DFT results

At the r2SCAN+rVV10 level, 312 MAX phase Ti$_3$SnC$_2$ shows a calculated electronic band gap of 0.00 eV.
At the DFT-r2SCAN level, the (001) face of tetragonal calcium tin telluride Ca$_3$SnTe$_4$ (P4/mmm) shows a surface formation energy of 0.28 J/m².
According to a search for hops corrected in HSE06 (with a learned potential, which alone relaxed some or all structures), Y2Ti3O9 (Pnma) (ion: Cu, by: interstitial, directions: 1) has a copper interstitial migration energy along the most favorable pathway (HSE06) of 0.416 eV.
Measurements on Mg0.5Cd0.5Ag (Fm-3m) find a volume of 18.29 Å³/atom (diffraction). According to DFT-r2SCAN, cubic ordered Mg$_{0.5}$Cd$_{0.5}$Ag (Fm$\bar{3}$m) has an atomic volume of 18.3 Å³ per atom.
According to r2SCAN+rVV10, harmonic, bcc SF$_6$ has a minimum optical phonon frequency at q = 0 (r2SCAN, imaginary given as negative) of -39 1/cm, a highest zone-centre mode frequency from r²SCAN, neglecting LO–TO splitting of 871 1/cm, a min. cell-doubling phonon freq. (r2SCAN, imaginary as negative) of -30 1/cm, a frequency of the leading phonon instability in r²SCAN (negative, 0 if no mode is unstable) of -39 1/cm and a highest r2SCAN phonon frequency of 974 1/cm.
At the DFT-r2SCAN level, orthorhombic Ca-Pt-Al compound Ca$_2$Pt$_4$Al$_3$ (Cmce) shows a crystal density of 9.78 g/cc, a signed distance to the hull of all other phases (positive above) of 9 meV atom⁻¹, a cohesive energy of 5.29 eV atom⁻¹ and a density of states at the Fermi level of 0.34 per eV per atom.
According to r2SCANh, tetragonal lithium beryllium tin arsenide LiBe$_7$Sn$_8$As$_{16}$ (I$\bar{4}$) has a crystal density of 5.14 g/cc and a signed distance to the hull of all other phases (positive above) of 32 meV atom⁻¹.
According to r2SCAN+rVV10, monoclinic molybdenum manganese phosphide MoMn$_2$P$_{12}$ (C2/c) has a net magnetization of 0.00 Bohr magnetons per atom.